At the PBEsol level, full-Heusler SnNi2Lu shows a D(E) averaged from about 0.2 eV below to about 0.2 eV above E_F of 0.638 states/eV per atom, a Fermi velocity averaged over the Fermi surface of 3.986 10⁵ m/s, a G_Hill of 47.17 GPa, an E_Hill of 126.7 GPa, an elastic modulus C11 of 186.9 GPa and an elastic modulus C12 of 108.1 GPa. At the PBEsol level, NiAs-type SnPt shows a D(E) averaged from about 0.2 eV below to about 0.2 eV above E_F of 0.366 states/eV per atom, a Fermi velocity averaged over the Fermi surface of 9.672 10⁵ m/s, a G_Hill of 47.68 GPa, an E_Hill of 129.1 GPa, an elastic modulus C11 of 186.5 GPa and an elastic modulus C12 of 136.3 GPa. At the PBEsol level, rhombohedral trinickel disulfide shows an atomic volume of 12.9 A^3/atom. As measured, it has a volume of 13.60 Å³/atom (diffraction). According to PBEsol, α-zirconium in P63/mmc (at 3 GPa) (remark: without LO-TO splitting) has an ω_max(Γ) of 175 cm^-1.